{"compound": "WSnO5", "space_group": "I4mm, #107", "method": "r²SCAN+rVV10", "cell volume per atom [A^3/atom]": 19}
{"compound": "MoWO6", "space_group": "P21, #4", "system": "-1.5% uniaxial strain along [010]", "method": "DFT-PBEsol", "cell volume per atom [A^3/atom]": 14}
{"compound": "Bi3Sb", "space_group": "Cm, #8", "system": "+1.5% uniaxial strain along [100]", "method": "MACE-MPA-0 (machine-learned potential)", "cell volume per atom [A^3/atom]": 36}
{"compound": "TiSnBa2O6", "space_group": "P4/mmm, #123", "method": "DFT-PBEsol", "cell volume per atom [A^3/atom]": 13}
{"compound": "IrTi3Si4", "space_group": "Pm, #6", "method": "DFT-PBEsol", "cell volume per atom [A^3/atom]": 14}
{"compound": "In6P5As", "space_group": "Cm, #8", "system": "-2% uniaxial strain along [001]", "method": "PET-MAD-S 1.6 (machine-learned potential)", "cell volume per atom [A^3/atom]": 26}
{"compound": "monoclinic TaBiBa2O6", "method": "DFT-PBEsol", "cell volume per atom [A^3/atom]": 16}
{"compound": "NbTaN2", "space_group": "P-6, #174", "method": "PET-MAD-S 1.6 (machine-learned potential)", "cell volume per atom [A^3/atom]": 11}
{"compound": "NbW7", "space_group": "P-4m2, #115", "system": "-0.8% uniaxial strain along [100]", "method": "LAK", "cell volume per atom [A^3/atom]": 17}
{"compound": "antifluorite Mg2Sn", "space_group": "Fm-3m", "system": "at 4 GPa", "method": "SevenNet-l3i5 (machine-learned potential)", "cell volume per atom [A^3/atom]": 24, "experiment": "Mg2Sn (Fm-3m) at ambient pressure: volume = 25.73 Å³/atom (diffraction)"}
{"compound": "Ge9Si7", "space_group": "Pm, #6", "system": "+2.4% biaxial strain in the (100) plane", "method": "CHGNet 0.3.0 (machine-learned potential)", "cell volume per atom [A^3/atom]": 23}
{"compound": "HfCaAs2", "space_group": "R-3m, #166", "system": "-0.5% biaxial strain in the (0001) plane", "method": "MACE-MPA-0 (machine-learned potential)", "cell volume per atom [A^3/atom]": 23}
{"compound": "defect chalcopyrite cadmium thioaluminate", "space_group": "I-4, #82", "system": "-1% biaxial strain in the (110) plane", "method": "PET-MAD-S 1.6+D3(BJ) (machine-learned potential)", "cell volume per atom [A^3/atom]": 22, "experiment": "unstrained CdAl2S4 (I-4): volume = 22.82 Å³/atom (diffraction)"}
{"compound": "Li2VNbO6", "space_group": "R-3", "method": "DFT-PBE", "cell volume per atom [A^3/atom]": 10}
{"compound": "t-tellurium", "method": "RPBE+D3", "cell volume per atom [A^3/atom]": 34, "experiment": "volume = 33.99 Å³/atom (diffraction)"}
{"compound": "MoWS2Te2", "space_group": "P-6m2, #187", "method": "PBE+D3(BJ)", "cell volume per atom [A^3/atom]": 20}
{"compound": "Co2FeAl", "space_group": "P4/mmm, #123", "method": "PET-OMat-S (machine-learned potential)", "cell volume per atom [A^3/atom]": 12}
{"compound": "GeSi2N4", "space_group": "Imma", "system": "-0.8% biaxial strain in the (001) plane", "method": "SevenNet-0 (machine-learned potential)", "cell volume per atom [A^3/atom]": 9}
{"compound": "Ru2GeSi", "space_group": "P4/mmm", "system": "+1% biaxial strain in the (110) plane", "method": "DFT-PBEsol", "cell volume per atom [A^3/atom]": 13}
{"compound": "GeSi3", "space_group": "P3m1", "system": "+1% biaxial strain in the (10-10) plane", "method": "Tersoff (force field)", "cell volume per atom [A^3/atom]": 21}
{"compound": "Hg3Cd3STe5", "space_group": "Pmmm", "system": "at 1.5 GPa", "method": "DFT-PBE", "cell volume per atom [A^3/atom]": 27}
{"compound": "PbRuO4", "space_group": "Cmmm", "method": "vdW-DF-cx", "cell volume per atom [A^3/atom]": 13}
{"compound": "NbTaO5", "space_group": "Pmn21, #31", "method": "PET-MAD-S 1.6 (machine-learned potential)", "cell volume per atom [A^3/atom]": 14}
{"compound": "InGaPSb", "space_group": "R3m, #160", "system": "+0.8% uniaxial strain along [0001]", "method": "PET-MAD-S 1.6 (machine-learned potential)", "cell volume per atom [A^3/atom]": 27}
{"compound": "zircon (ZrSiO4)", "system": "+0.75% uniaxial strain along [001]", "method": "PET-OMat-S (machine-learned potential)", "cell volume per atom [A^3/atom]": 11, "experiment": "unstrained ZrSiO4 (I41/amd): volume = 10.94 Å³/atom (diffraction)"}
{"compound": "Pb2ZrTiO6", "space_group": "P4mm", "method": "DFT-PBE", "cell volume per atom [A^3/atom]": 14}
{"compound": "Ga4PAs2Sb", "space_group": "Pm, #6", "system": "-1.2% biaxial strain in the (001) plane", "method": "PET-MAD-S 1.6 (machine-learned potential)", "cell volume per atom [A^3/atom]": 23}
{"compound": "VHfO4", "space_group": "Pc, #7", "method": "DFT-r2SCAN", "cell volume per atom [A^3/atom]": 11}
{"compound": "Sn5Ge3", "space_group": "Cm, #8", "system": "Cm order with 75% unlike pairs", "method": "DFT-PBEsol", "cell volume per atom [A^3/atom]": 30}
{"compound": "wurtzite boron phosphide", "system": "at 10 GPa", "method": "GFN1-xTB (tight binding)", "cell volume per atom [A^3/atom]": 11, "experiment": "BP (F-43m) at ambient pressure: volume = 11.68 Å³/atom (diffraction)"}
{"compound": "Si3GeSn2", "space_group": "Cm", "system": "-2.25% uniaxial strain along [001]", "method": "DFT-PBEsol", "cell volume per atom [A^3/atom]": 24}
{"compound": "CrNbS4", "space_group": "P-6m2", "system": "+0.5% biaxial strain in the (0001) plane", "method": "rev-vdW-DF2", "remark": "doubtful", "cell volume per atom [A^3/atom]": 18}